C15 ScNi₂ / LAK / net magnetic moment: 0.00 μB per atom
delafossite AgGaO₂ (R3̄m) / HSEsol / isotropic shear modulus: 51.1 GPa / isotropic Young's modulus: 139 GPa / isotropic Poisson's ratio: 0.364 / elastic constant C11: 272 GPa / elastic constant C12: 98.5 GPa / elastic constant C13: 88.0 GPa
chalcopyrite AgGaSe₂ / rev-vdW-DF2 / volume: 25.2 Å³ per atom [experiment: volume = 24.42 Å³/atom (diffraction)]
Zn₂P₂S₆ (C2/m) / BLYP (remark: it relaxed far from the starting structure) / volume: 40.9 Å³ per atom
Heusler Ru2MnGa (Fm-3m) / LDA / formation energy: -0.17 eV per atom
YAlO₃ perovskite / revPBE+D3 (remark: of the electrons alone, at long wavelengths) / refractive index: 2.03 / birefringence: 0.0356 [experiment: refractive index = 1.938 (at 589 nm), size of the birefringence = 0.017 (single crystal, at 589 nm)]
Cu₃SbSe₄ (I4̄2m) / MS2 / isotropic shear modulus: 21.9 GPa / isotropic Young's modulus: 59.1 GPa / isotropic Poisson's ratio: 0.349 / elastic constant C11: 84.2 GPa / elastic constant C12: 56.1 GPa / elastic constant C13: 55.8 GPa [experiment: shear modulus = 19 GPa (298 K), Young's modulus = 53 GPa (298 K), Poisson's ratio = 0.3 (polycrystal, 96.6% dense, 295 K, from measured sound velocities)]
perovskite KMgF3 (Pm-3m) / BLYP (remark: of the electrons alone, at long wavelengths) / refractive index: 1.43 / birefringence: 0.000 [experiment: refractive index = 1.392 (at 589 nm)]